First-principles data

Task: estimate the GGA-PBEsol result for Zn2Mg3O5 [No. 166].
Answer: bulk modulus 168 GPa

Task: estimate the mBJ result for Ag substituting for Ca in SrCaAsI [Pmm2] (under +1% of biaxial strain in the (001) plane (on the ordered crystal's own axes), 12.5% Ag).
Answer: theoretical widest gap near the Fermi level 1.521 eV and theoretical gap between filled and empty levels 0.220 eV

Q: What does optB88-vdW give for barium hydride(010) surface [No. 62] (10.3 Å film)?
A: The ionization energy is 3.9 eV.

Task: estimate the optB86b-vdW result for Ga2NAs(11-20) surface [No. 156] (7.1 Å film).
Answer: electron affinity 4.5 eV

Q: What does GGA-PBE give for lead incorporated on the platinum sublattice in L11 PdPt (1 in 16)?
A: The lattice constant a is 2.807 Å, the lattice constant c is 13.75 Å, the mean distance from the doped site to its 12 nearest neighbours is 2.845 Å and the change in volume per atom is 1.564 %.

Task: estimate the GGA-PBE result for copper chromium disulfide(11-20) surface [No. 160] (7.0 Å film).
Answer: net moment 0.8 μB/atom

Task: estimate the LDA result for antimony incorporated on the selenium sublattice (next to 3 Nb) in WNbS2Se2 [No. 156] (12.5% Sb).
Answer: density of states within about 0.4 eV of the Fermi level 0.350 states/eV per atom

Task: estimate the GGA-PBE result for hexagonal tungsten disilicide.
Answer: volume 14 Å³/atom
As measured, WSi2 (I4/mmm) has a volume of 13.48 Å³/atom (diffraction).

Task: estimate the GGA-PBEsol result for Al3YN4 [No. 12].
Answer: volume 10 Å³/atom

Task: estimate the GGA-PBEsol result for Ru2PAs(010) surface [No. 26] (6.5 Å film) (remark: doubtful: it includes the strain energy of another functional's geometry).
Answer: surface energy 2.3 J/m2

Q: What does LDA give for Ta2AsP [Imm2] (remark: doubtful: it includes the strain energy of another functional's geometry)?
A: The energy of formation is -0.8 eV/atom.

Q: What does HSE give for a neutral vacancy on the nitrogen sublattice (next to 3 Ge) in Si3Ge3N8 [No. 146] (28-atom cell) (remark: doubtful)?
A: The theoretical widest gap near the Fermi level is 1.851 eV.

Q: What does SevenNet-l3i5 (machine-learned potential) give for Sn2Ge3Si3 [No. 8]?
A: The bulk modulus is 61 GPa.

Task: estimate the B3LYP result for PbSnBa2O6 [No. 225].
Answer: theoretical band gap 1.2 eV

Q: What does GGA-PBEsol give for the (001) surface of orthorhombic PtSi [Pnma] (11.8 Å film)?
A: The mean distance to the nearest neighbour is 2.410 Å, the distance between the film's outermost nuclei is 10.83 Å and the shortest distance between two atoms is 2.374 Å.

Task: estimate the r²SCAN+D3(BJ) result for phosphorus incorporated on the tellurium sublattice (site 1 of 2) in ε-gallium telluride (1 in 16).
Answer: lattice constant a 4.060 Å, lattice constant c 16.43 Å, mean distance from the doped site to its 3 nearest neighbours 2.354 Å and change in volume per atom -3.033 %

Task: estimate the r²SCAN+rVV10 result for a freestanding sheet of MoSTe [No. 156] (2 layers) (remark: doubtful).
Answer: electron affinity 6.0 eV

Q: What does GGA-PBE give for Mo2WNb2(010) surface [No. 42] (4.6 Å film)?
A: The mean distance to the nearest neighbour is 2.610 Å, the distance between the film's outermost nuclei is 2.370 Å and the shortest distance between two atoms is 2.477 Å.

Task: estimate the GGA-PBEsol result for ilmenite-type magnesium metasilicate(0001) surface (4.6 Å film) (remark: doubtful: it includes the strain energy of another functional's geometry).
Answer: surface energy 1.1 J/m2

Task: estimate the HSEsol result for PdSeS(010) surface [No. 29] (17.1 Å film).
Answer: theoretical band gap 0.2 eV
In the lab, bulk PdSeS (alloy, Pbca) shows a band gap of 0.65 eV.

Q: What does GGA-PBE give for TiInAs2(11-20) surface [No. 156] (4.2 Å film)?
A: The surface energy is 0.4 J/m2.

Q: What does MACE-MPA-0+D3(BJ) (machine-learned potential) give for PtTiSi [No. 62]?
A: The volume is 15 Å³/atom.

Task: estimate the HSE06@PBE result for a sheet of TlF-I [P4/nmm] (4 layers).
Answer: ionization energy 6.4 eV

Q: What does GGA-PBE give for Pb3Hf2TiO9 [P3m1] (remark: doubtful: it includes the strain energy of another functional's geometry)?
A: The energy of formation is -2.4 eV/atom.